{"formula": "Al3In2P3Sb2", "sg": "Imm2", "xc": "AK13", "⟨ε∞⟩": 8.472, "directionally averaged long-wavelength refractive index": 2.911}
{"formula": "C16N8H48BrCl3", "sg": "P1", "xc": "HLE16", "⟨ε∞⟩": 2.256, "directionally averaged long-wavelength refractive index": 1.502}
{"formula": "Nb4Co4Si3Ge", "sg": "P-43m, cubic", "xc": "DFT-PBEsol", "remark": "doubtful", "⟨ε∞⟩": 22.71, "directionally averaged long-wavelength refractive index": 4.766}
{"formula": "BaO3", "sg": "Aea2, orthorhombic", "xc": "DFT-PBEsol", "⟨ε∞⟩": 3.264, "directionally averaged long-wavelength refractive index": 1.806}
{"formula": "RaPbTeO6", "sg": "P312, trigonal", "xc": "GAM", "⟨ε∞⟩": 3.672, "directionally averaged long-wavelength refractive index": 1.916}
{"formula": "Ag2CuTaTe4", "sg": "P-42m", "xc": "DFT-PBEsol", "⟨ε∞⟩": 8.261, "directionally averaged long-wavelength refractive index": 2.874}
{"formula": "LuGaO3", "sg": "R-3c", "xc": "DFT-PBEsol", "⟨ε∞⟩": 4.668, "directionally averaged long-wavelength refractive index": 2.160, "extraordinary minus ordinary refractive index": -0.068}
{"formula": "Cs4Cu2SbBi", "sg": "Amm2, orthorhombic", "xc": "N12", "remark": "doubtful", "⟨ε∞⟩": 7.357, "directionally averaged long-wavelength refractive index": 2.712}
{"formula": "Al5PSbAs3", "sg": "Cm, monoclinic", "xc": "DFT-PBEsol", "remark": "doubtful", "⟨ε∞⟩": 9.982, "directionally averaged long-wavelength refractive index": 3.159}
{"formula": "KSr2BiO5", "sg": "Immm, orthorhombic", "xc": "DFT-PBEsol", "⟨ε∞⟩": 4.031, "directionally averaged long-wavelength refractive index": 2.008}
{"formula": "BeCu2Cl4", "sg": "I-42m, tetragonal", "xc": "DFT-PBEsol", "⟨ε∞⟩": 3.850, "directionally averaged long-wavelength refractive index": 1.962, "extraordinary minus ordinary refractive index": -0.020}
{"formula": "Mg2GeO4", "sg": "Imma, orthorhombic", "xc": "AK13", "⟨ε∞⟩": 2.903, "directionally averaged long-wavelength refractive index": 1.704, "experimental value": "Mg2GeO4 (Fd-3m): refractive index = 1.769 (powder, at 589 nm, grain immersion in white light)"}
{"formula": "Ba2MgS2I2", "sg": "I4/mmm, tetragonal", "xc": "N12", "⟨ε∞⟩": 4.697, "directionally averaged long-wavelength refractive index": 2.167, "extraordinary minus ordinary refractive index": 0.019}
{"formula": "Mg6Se4TeS", "sg": "Cm, monoclinic", "xc": "DFT-PBEsol", "⟨ε∞⟩": 4.841, "directionally averaged long-wavelength refractive index": 2.200}
{"formula": "LiAgAl2S4", "sg": "I-4, tetragonal", "xc": "DFT-PBEsol", "⟨ε∞⟩": 5.246, "directionally averaged long-wavelength refractive index": 2.291, "extraordinary minus ordinary refractive index": -0.028}
{"formula": "MgBe2Se3", "sg": "Cc", "xc": "AM05", "⟨ε∞⟩": 5.653, "directionally averaged long-wavelength refractive index": 2.377}
{"formula": "Na2LiSc6Nb3N12", "sg": "Fmm2, orthorhombic", "xc": "r²SCAN+D3(BJ)", "⟨ε∞⟩": 8.773, "directionally averaged long-wavelength refractive index": 2.962}
{"formula": "Cu4Al2InGaO8", "sg": "C2/m, monoclinic", "xc": "DFT-PBEsol", "remark": "doubtful", "⟨ε∞⟩": 5.706, "directionally averaged long-wavelength refractive index": 2.389}
{"formula": "ordered InCl0.6I0.4", "sg": "C2/m, monoclinic", "xc": "DFT-PBEsol", "remark": "doubtful", "⟨ε∞⟩": 7.532, "directionally averaged long-wavelength refractive index": 2.744}
{"formula": "Rb2InBr5", "sg": "P4/mmm, tetragonal", "xc": "DFT-PBEsol", "⟨ε∞⟩": 3.118, "directionally averaged long-wavelength refractive index": 1.766}
{"formula": "NaAgAl2Se4", "sg": "I-4", "xc": "EV93", "⟨ε∞⟩": 5.231, "directionally averaged long-wavelength refractive index": 2.287, "extraordinary minus ordinary refractive index": -0.064}
{"formula": "hafnon (HfSiO4)", "xc": "DFT-PBEsol", "⟨ε∞⟩": 3.969, "directionally averaged long-wavelength refractive index": 1.992, "extraordinary minus ordinary refractive index": 0.058, "experimental value": "HfSiO4 (phase not stated): electronic permittivity = 3.8"}
{"formula": "Ge4SnSiN8", "sg": "R3m, rhombohedral", "xc": "DFT-PBEsol", "⟨ε∞⟩": 6.802, "directionally averaged long-wavelength refractive index": 2.608}
{"formula": "SnPbTi2O6", "sg": "I4mm, tetragonal", "xc": "DFT-PBEsol", "⟨ε∞⟩": 6.925, "onset of the high-absorption region (α ≥ 10/μm) [eV]": 2.524, "power reflection coefficient at 589 nm [%]": 26.31, "refractive index at a wavelength of 589 nm": 3.105, "extinction coefficient at 589 nm": 0.038, "refractive index at a wavelength of 193 nm": 2.466}
{"formula": "CsAgPbF6", "sg": "P312, trigonal", "xc": "DFT-PBEsol", "remark": "doubtful", "⟨ε∞⟩": 2.379, "directionally averaged long-wavelength refractive index": 1.542}
{"formula": "Sn6SiO8", "sg": "F-43m", "xc": "DFT-PBEsol", "⟨ε∞⟩": 5.743, "directionally averaged long-wavelength refractive index": 2.397, "extraordinary minus ordinary refractive index": 0.000}
{"formula": "Be2Zn2TeS3", "sg": "Cm, monoclinic", "xc": "DFT-PBEsol", "⟨ε∞⟩": 6.421, "directionally averaged long-wavelength refractive index": 2.534}
{"formula": "CsRb2Au3As2", "sg": "R-3m, rhombohedral", "xc": "DFT-PBEsol", "remark": "doubtful", "⟨ε∞⟩": 8.420, "directionally averaged long-wavelength refractive index": 2.902}
{"formula": "Y4Al2O9", "sg": "P21/c, monoclinic", "xc": "DFT-PBEsol", "⟨ε∞⟩": 3.721, "directionally averaged long-wavelength refractive index": 1.929, "experimental value": "Y4Al2O9 (phase not stated): refractive index = 1.76 (sputtered film, middle of transparent range)"}
{"formula": "Na2SnI3Cl", "sg": "Amm2", "xc": "DFT-PBEsol", "remark": "doubtful", "⟨ε∞⟩": 4.215, "directionally averaged long-wavelength refractive index": 2.053}
{"formula": "wolframite-type InNbO4", "xc": "DFT-PBEsol", "⟨ε∞⟩": 5.295, "directionally averaged long-wavelength refractive index": 2.301}
{"formula": "NaAgTa2N4", "sg": "I-4", "xc": "DFT-PBEsol", "⟨ε∞⟩": 7.221, "directionally averaged long-wavelength refractive index": 2.687}